First-principles data

compound & space group & functional & Poisson's ratio (Hill) & speed of sound (longitudinal, polycrystalline) [km/s] & S-wave velocity of the polycrystalline material [km/s] & Debye temperature from elastic wave velocities [K] & experimental value \\
\hline
MgLiBi & F-43m & PBEsol & 0.302 & 3.169 & 1.688 & 198.5 & - \\
galena (PbS) & Fm-3m & PBEsol & 0.266 & 3.669 & 2.070 & 232.5 & Poisson's ratio = 0.27 (polycrystal), longitudinal speed of sound = 3460 m/s, or 3.46 km/s (NaCl type), transverse speed of sound = 1900 m/s (300 K, ultrasonic pulse-echo), Debye temperature = 227 K (cubic, single crystal) \\
cubic RuSe$_{2}$ & - & PBE & 0.226 & 5.769 & 3.431 & 431.6 & - \\
Au$_{2}$Pb & Fd$\bar{3}$m & r2SCAN & 0.403 & 2.831 & 1.142 & 137.7 & Au2Pb (low-temperature primitive orthorhombic, Pbcn): Debye temperature = 133 K (calorimetric, low-temperature heat capacity) \\
antifluorite Rb$_{2}$Te & - & PBEsol & 0.306 & 2.481 & 1.310 & 118.4 & - \\
periclase (MgO) & - & PBE+D3 & 0.183 & 9.624 & 5.995 & 933.2 & Poisson's ratio = 0.18 (cubic), longitudinal speed of sound = 9.707 km/s (rock salt, 300 K, Hill average of single-crystal elastic constants, ultrasonic pulse), transverse speed of sound = 6.051 km/s (rock salt, 298 K, Hill average of single-crystal elastic constants, ultrasonic pulse), Debye temperature = 945 K (300 K, from elastic constants) \\
rutile GeO$_{2}$ & - & PBE & 0.245 & 7.895 & 4.590 & 710.5 & Poisson's ratio = 0.26 (tetragonal), longitudinal speed of sound = 8.56 km/s (rutile, 293 K, Hill average of single-crystal elastic constants, ultrasonic pulse), transverse speed of sound = 4.902 km/s (rutile, 293 K, Hill average of single-crystal elastic constants, ultrasonic pulse), Debye temperature = 870 K (tetragonal) \\
zinc-blende ZnSe & F-43m & PBE+D3 & 0.308 & 4.384 & 2.308 & 271.3 & Poisson's ratio = 0.306 (polycrystal, ultrasonic pulse-echo overlap), longitudinal speed of sound = 4.27 km/s (298 K), transverse speed of sound = 2.46 km/s, Debye temperature = 271.7 K (calorimetric, extrapolated to 0 K) \\